DFT (PBEsol) gives Pt2V3Nb3(10-10) surface in R32, rhombohedral (slab thickness = 10.1 Å) an electron work function of 4.20 eV. DFT (PBEsol) predicts that W3V(110) surface in Fm-3m, cubic (slab thickness = 6.6 Å) has an electron work function of 4.89 eV. SG4 predicts that the (10-10) surface of PtCu4Ga in P-3m1 (14.4 Å film) has an electron work function of 4.73 eV. rev-vdW-DF2 gives CuPdIrTi(110) surface in F-43m, cubic (slab thickness = 6.4 Å) an electron work function of 4.91 eV. TM gives CuPdBaSb2(100) surface in P4/nmm, tetragonal (slab thickness = 9.3 Å) an electron work function of 3.75 eV. DFT (r2SCAN) gives Zn5CuHf6(001) surface in Immm, orthorhombic (slab thickness = 6.9 Å) an electron work function of 4.43 eV. DFT (r2SCAN) gives Al4Co2Ru3Ta(010) surface in Amm2, orthorhombic (slab thickness = 6.3 Å) (remark: doubtful) an electron work function of 4.76 eV. DFT (PBEsol) gives InAuSc(10-10) surface in P-62m, hexagonal (slab thickness = 17.6 Å) an electron work function of 4.47 eV. hybrid DFT (HSE06) gives Au4Ta(110) surface in I4/mmm, tetragonal (slab thickness = 4.1 Å) an electron work function of 4.88 eV. DFT (PBEsol) gives PdRh2(0001) surface in P-3m1, trigonal (slab thickness = 6.6 Å) an electron work function of 5.30 eV. r2SCAN+D3(BJ) predicts that a sheet of VSn2Se6 in R-3 (2 layers) (remark: doubtful) has an electron work function of 5.86 eV. BEEF-vdW gives Al2Ga2Co3(0001) surface in R-3m, rhombohedral (slab thickness = 12.8 Å) an electron work function of 4.93 eV. DFT (PBEsol) gives Sn2Ta(100) surface in Fddd, orthorhombic (slab thickness = 8.4 Å) an electron work function of 4.14 eV. hybrid DFT (HSE06) predicts that the (100) surface of Sc3SeS2 in Immm (5.5 Å film) has an electron work function of 2.72 eV. DFT (PBEsol) gives Mo3Ta4(11-20) surface in R3m, rhombohedral (slab thickness = 9.1 Å) an electron work function of 4.69 eV. DFT (r2SCAN) gives a S-for-P substitution (S_P) (site 2 of 4) in a sheet of SiP2 (1/32 substitution) (remark: doubtful) an electron work function of 4.23 eV. DFT (PBEsol) gives a (110) film of V4WRu (about 8 Å thick) an electron work function of 4.79 eV. DFT (PBEsol) predicts that GaMn2V(110) surface in Fm-3m, cubic (slab thickness = 8.1 Å) (remark: doubtful) has an electron work function of 4.82 eV. DFT-LDA predicts that La5PSb4(001) surface in I4/mmm, tetragonal (slab thickness = 15.9 Å) has an electron work function of 4.12 eV. DFT (PBEsol) predicts that Fe4NbB2(100) surface in Cmmm, orthorhombic (slab thickness = 8.4 Å) has an electron work function of 4.66 eV. GAM gives CuPd3Fe(001) surface in Cmcm, orthorhombic (slab thickness = 7.7 Å) an electron work function of 4.51 eV. DFT (r2SCAN) gives Ni6PdCo5(010) surface in Cmmm, orthorhombic (slab thickness = 15.7 Å) an electron work function of 4.60 eV. DFT (PBEsol) gives In4Rh2Ir(10-11) surface in R-3m, rhombohedral (slab thickness = 3.8 Å) an electron work function of 3.83 eV. DFT (r2SCAN) predicts that Sn4ZnCo2(10-11) surface in R-3m, rhombohedral (slab thickness = 10.8 Å) has an electron work function of 4.48 eV. hybrid DFT (HSE06) predicts that SnCo8(100) surface in I4/mmm, tetragonal (slab thickness = 11.3 Å) (remark: doubtful: the run may have ended in a false, metastable or unconverged electronic or spin state) has an electron work function of 4.27 eV. DFT (r2SCAN) predicts that GaZnTa4C2(11-20) surface in P-6m2, hexagonal (slab thickness = 4.6 Å) has an electron work function of 3.77 eV. DFT-LDA predicts that Ag4Sr(100) surface in I4/mmm, tetragonal (slab thickness = 8.6 Å) has an electron work function of 3.72 eV. hybrid DFT (HSE06) predicts that Hf2As(10-10) surface in P-62m, hexagonal (slab thickness = 18.7 Å) has an electron work function of 3.96 eV. hybrid DFT (HSE06) gives bcc Na(111) surface (slab thickness = 9.6 Å) (remark: doubtful: the k-mesh, or the interpolation on it, may be too coarse) an electron work function of 2.50 eV. Measurements on Na (Im-3m) find a work function of 2.75 eV. DFT-LDA gives the (110) surface of AgCu3 in P4/mmm (11.4 Å film) an electron work function of 4.73 eV. DFT (PBEsol) predicts that NiCoCaSi2(100) surface in I-4m2, tetragonal (slab thickness = 3.9 Å) has an electron work function of 3.96 eV. DFT (r2SCAN) gives Ti3ZrN2(010) surface in Amm2, orthorhombic (slab thickness = 10.4 Å) an electron work function of 3.61 eV.